With HSE06, we obtain for the (110) surface of RuIr2NiAl4 (space group P4mm) (6.3 Å film) (remark: doubtful: it includes the strain energy of another functional's geometry) a surface energy of 2.32 J/m².
With r2SCAN, we obtain for Ta2Au (space group P-1) a density of states within about 0.4 eV of the Fermi level of 0.744 states/eV per atom.
With HISS+SOC, we obtain for a (110)-oriented film of YSi2 (about 8 Å thick) a computed band gap of 0.00 eV.
Calculations on the orthorhombic Hf3MnN(110) surface (space group Cmcm) (6.2 Å film) with r2SCAN (remark: doubtful) yield a computed band gap of 0.00 eV.
With BEEF-vdW, we obtain for the neutral germanium vacancy (next to 1 Pd and 3 Pt) in rhombohedral PtPdGe4 (space group R-3m) (24-atom cell) a density of states within about 0.4 eV of the Fermi level of 0.402 states/eV per atom.
Calculations on the hexagonal Fr2RbSb(0001) surface (space group P63/mmc) (12.0 Å film) with HSE06 yield a mean distance to the nearest neighbour of 3.933 Å, a distance between the film's outermost nuclei of 10.32 Å and a shortest distance between two atoms of 3.745 Å.
With MACE-MPA-0 (machine-learned potential), we obtain for tantalum incorporated on the iridium sublattice in monoclinic IrN2 (space group P21/c) (1 in 12) (remark: doubtful) a substitution energy of -2.62 eV.
Calculations on Na3Li2RuO4 (space group C2) with PBEsol (remark: doubtful) yield a mean electron effective mass of 3.51 electron masses.
With r2SCAN+rVV10, we obtain for the (001) surface of Y3Pt (space group Pnma) (12.9 Å film) a surface energy of 1.38 J/m².
Calculations on tetragonal Hf2TiSi2 (space group P4/mbm) with PET-OMat-S (machine-learned potential) yield an elastic constant C44 of 119.0 GPa, a Poisson's ratio (Hill average) of 0.251, a longitudinal speed of sound in a polycrystal of 5.459 km/s, a transverse speed of sound in a polycrystal of 3.148 km/s and an elastic Debye temperature of 402.6 K.
With PET-OMat-S (machine-learned potential), we obtain for orthorhombic La2CuO4 a volume of 13.9 Å³ per atom. Experiment gives it a volume of 13.58 Å³/atom (diffraction).
With optB86b-vdW, we obtain for tetragonal LaAg2CdIn (space group P4/mmm) a computed band gap of 0.00 eV.
With MGGAC, we obtain for nickel incorporated on the gold sublattice in tetragonal Y2IrAuC (space group P4/mmm) (25% Ni) a density of states within about 0.4 eV of the Fermi level of 0.376 states/eV per atom.
With vdW-DF-cx, we obtain for triclinic WVS2Se2 (space group P1) a density of states within about 0.4 eV of the Fermi level of 0.540 states/eV per atom.
With SOGGA, we obtain for the (001) surface of NaSO4 (space group P-1) (11.5 Å film) an electron affinity of 2.66 eV.
With r2SCAN, we obtain for the tetragonal Rh3Cu4(110) surface (space group I4/mmm) (3.8 Å film) a work function of 4.98 eV.
Calculations on triclinic Pd2Au8Al (space group P-1) with r2SCAN yield a lattice constant a of 4.126 Å, a lattice constant b of 6.419 Å and a lattice constant c of 7.523 Å.
Calculations on a sheet of In2SeS (space group Pmn21) (1 layer) with MACE-MPA-0+D3(BJ) (machine-learned potential) yield a cleavage energy of 0.31 J/m².
Calculations on monoclinic ordered Sn0.5Ge0.5C4 (space group Cm) with r2SCAN yield a formation energy of 0.95 eV per atom.
Calculations on tetragonal TaCo5Al4 (space group P4/mmm) with MACE-MPA-0 (machine-learned potential) yield a bulk modulus of 193 GPa.
With r2SCAN, we obtain for cadmium incorporated on the platinum sublattice (next to 3 Pt and 3 Te) in mitrofanovite Pt3Te4 (1 in 12) a lattice constant a of 4.035 Å, a lattice constant c of 37.11 Å, a mean distance from the doped site to its 6 nearest neighbours of 2.816 Å and a change in volume per atom of 1.744 %.
With PBEsol, we obtain for the hexagonal ScInAl(11-20) surface (space group P-6m2) (7.0 Å film) a surface energy of 1.07 J/m².
With v2-sregTM, we obtain for monoclinic Pd2Ag5 (space group C2/c) a density of states within about 0.4 eV of the Fermi level of 0.293 states/eV per atom.
Calculations on the neutral zirconium vacancy (site 2 of 3) in rhombohedral Sc3Zr5N8 (space group R-3m) (32-atom cell) with HSEsol yield a density of states within about 0.4 eV of the Fermi level of 0.180 states/eV per atom.